Ca2RuPtO6 (C2/m)
functional: r²SCAN
volume per atom: 11.4 Å3/atom

Mg$_{2}$CdZnTe$_{4}$ (Cm)
functional: PET-OMat-S (machine-learned potential)
volume per atom: 33.7 Å3/atom

Ti4SiCN2 (Pmm2)
functional: r²SCAN
volume per atom: 12.9 Å3/atom

As2Se3 (Pnma)
functional: r2SCAN+D3(BJ)
volume per atom: 24.8 Å3/atom
experiment: As2Se3 (P21/c): volume 25.93 Å³/atom (diffraction)

Ta$_{5}$Pt (Cmmm)
functional: HSE
volume per atom: 17.4 Å3/atom

GaB$_{2}$As$_{3}$ (P3m1)
functional: HSE
volume per atom: 16.5 Å3/atom

TaIrGe (F-43m), -2% biaxial strain in the (110) plane
functional: SCAN+rVV10
volume per atom: 16.9 Å3/atom

ScRu$_{3}$B$_{2}$ (P6/mmm)
functional: r²SCAN
volume per atom: 12.5 Å3/atom